According to r2SCAN, delafossite YCuO₂ (space group R3̄m) (+3% biaxial strain in the (0001) plane) has a mean atomic volume of 16.0 Å3/atom.

At the r2SCAN level, In2Ga2SbTe3 (space group Imm2) (on the lattice of Al2In2SbTe3) shows a theoretical bandgap of 0.00 eV.

At the HSE06 level, CaCd2S3 (space group C2/m) shows a ΔEf of -1.20 eV atom⁻¹.

According to GLLB-SC, InGa₅Al₂As₈ (space group C2) (at 3 GPa) has an electron effective mass of 0.09 m_e.

In experiments on CePt (Cmcm), the volume is 23.78 Å³/atom (diffraction). At the PET-OMat-S (machine-learned potential) level, CePt (space group Cmcm) shows a mean atomic volume of 23.6 Å3/atom.

According to LDA, Ga2AlB2N5 (space group R3m) (at 9 GPa) has a theoretical bandgap of 2.80 eV.

According to MACE-MPA-0 (machine-learned potential), Nb₅C₄N (space group R3̄m) (remark: without LO-TO splitting) has a highest Γ-point phonon frequency of 633 cm⁻¹.

At the PBEsol level, SnCdZn₅O₇ (space group R3m) shows a ρ of 6.060 g/cc, an average distance from each atom to its closest neighbor of 2.030 Å, a lattice parameter a of 3.281 Å, a c-axis length of 59.08 Å and a mean Sn-site bond distance (CN = 4) of 2.265 Å.

According to GFN1-xTB (tight binding), Ti2SnMoS8 (space group Pmm2) (on the lattice of Ti2VMoS8) (remark: doubtful: it relaxed to a cell whose proportions differ from the given one's by over 8%) has a mean density of states in a window of roughly ±0.4 eV centred on EF of 0.849 states/eV per atom.

At the LDA level, MgAgScSe₃ (space group Cm) (remark: doubtful) shows a harmonic mean of the directional hole effective masses of 1.378 m_e.

According to HSE06, GaIn₄AsSb₄ (space group R3m) has a mean density of states in a window of roughly ±0.2 eV centred on EF of 0.036 states/eV per atom.

At the rSCAN level, Y₂CoPt (space group P4/mmm) shows a total magnetic moment per atom of 0.18 Bohr magnetons per atom.

At the PBEsol level, MoFeB₂ (space group Pnma) shows a ΔEf of -0.41 eV atom⁻¹.

At the PET-MAD-S 1.6 (machine-learned potential) level, LaMgPS (space group R3̄m) (remark: without LO-TO splitting) shows a highest Γ-point phonon frequency of 331 cm⁻¹.

According to HLE16, H₃CdSI₃ (space group P1) (remark: doubtful) has a harmonic mean of the directional hole effective masses of 1.600 m_e.

At the r2SCAN level, PdIr₆Sn₄ (space group P3m1) (remark: doubtful: it includes the strain energy of another functional's geometry) shows a ΔEf of 0.02 eV atom⁻¹.

According to MN15, Ag₂ZnSnS₃Te (space group Cm) (+4.5% shear strain between [100] and [010]) has a theoretical smallest valence-to-conduction band gap at the same k-point of 2.307 eV.

At the v2-sregTM level, HfPd (space group P4/nmm) (+3% biaxial strain in the (110) plane) shows a mean density of states in a window of roughly ±0.2 eV centred on EF of 0.905 states/eV per atom and a mean carrier speed at the Fermi energy of 2.302 10⁵ m/s.

At the PBEsol level, Y₅Rh₂O₁₂ (space group C2/m) (remark: doubtful: the smearing may have much effect on the result) shows a largest atomic spin magnetic moment of 0.676 Bohr magnetons.

According to PBEsol, ErSb₂O₄Cl (space group P4/mmm) has a mean atomic volume of 15.1 Å3/atom.

At the PBEsol level, Ti₃Au₂In (space group P4/mmm) (at 4 GPa) shows a mean density of states in a window of roughly ±0.2 eV centred on EF of 1.130 states/eV per atom and a spin polarization near EF of -0.44 %.

In the lab, C20H16Br2 (P-1) at ambient pressure shows a volume of 10.60 Å³/atom (133 K, diffraction). At the r2SCAN+D4 level, C20H16Br2 (space group P-1) (at 1.5 GPa) shows a mean atomic volume of 9.4 Å3/atom.

According to PET-OMat-S (machine-learned potential), Sc₂MnIr₂NiAl₂ (space group P4̄m2) has a ΔEf of -0.69 eV atom⁻¹.

According to r2SCAN, CaLaPt₂Ni₆B₂ (space group P6/mmm) (+1% biaxial strain in the (0001) plane) has a mean atomic volume of 13.7 Å3/atom.